Cs2HfCl6 (space group Fm-3m) by hybrid DFT (HSE06) => computed minimum direct band gap 5.224 eV [experimental value: optical gap 5.6 eV (powder, photoluminescence excitation maximum of the intrinsic 375 nm emission)]
Sr2CaGa3Sn3H3 (space group R3, rhombohedral) by HSE03 => computed minimum direct band gap 1.217 eV
WO3 (tungsten trioxide) (space group Pm-3m, cubic), -2% (001) biaxial strain by hybrid DFT (HSE06) => computed minimum direct band gap 2.702 eV [experimental value: unstrained WO3 (P21/c): smallest direct gap 3.5 eV (direct optical gap, photoelectrochemical)]
Al5BN6 (space group P3m1, trigonal), under an applied pressure of 7.5 GPa by PBE0@PBE => computed minimum direct band gap 6.570 eV
KZn2BO3Cl2 (space group R32), +0.8% biaxial strain in the (0001) plane by DFT (PBEsol) => computed minimum direct band gap 4.199 eV
GeTiO4 (space group P-4m2) by DFT (PBEsol) => computed minimum direct band gap 2.046 eV
Na5LiS6 (space group Amm2, orthorhombic), biaxially strained by +2.4% in the (010) plane, cell otherwise fixed by DFT (PBEsol) => computed minimum direct band gap 1.511 eV
SrHF (space group F-43m), -1.5% biaxial strain in the (001) plane by HSE06@PBE => computed minimum direct band gap 5.919 eV
GeSi2N4 (space group Pm, monoclinic), ε_[100] = +0.5%, uniaxial by HSE06@PBE => computed minimum direct band gap 5.060 eV
Zn2STe (space group P3m1) by DFT-LDA => computed minimum direct band gap 0.200 eV
GaAl5P6 (space group Cm, monoclinic) by HSE06@PBE => computed minimum direct band gap 2.801 eV
c-sodium thioantimonate by hybrid DFT (HSE06) => computed minimum direct band gap 3.166 eV